Calculated properties

* CsCl-type NH₄Cl (space group P4̄3m, cubic): MS2 bulk modulus 26 GPa; vs measured: NH4Cl (solid, Pm-3m): bulk modulus = 19.7 GPa
* zinc-blende GaP (space group F-43m): r²SCAN+D3 (remark: of the electrons alone, at long wavelengths) refractive index 3.05, birefringence 0.000; vs measured: refractive index = 3.0137 (at 4000 nm, minimum deviation)
* Cs3Nb2AsSe11 (space group Cc): DFT (PBE) lattice constant a 15.569 Å, lattice constant b 14.488 Å, lattice constant c 10.431 Å, cell angle β 96.19 degrees
* NdB₆ (space group Pm3̄m, cubic): MS2 volume 9.9 Å³ per atom; vs measured: volume = 10.05 Å³/atom (diffraction)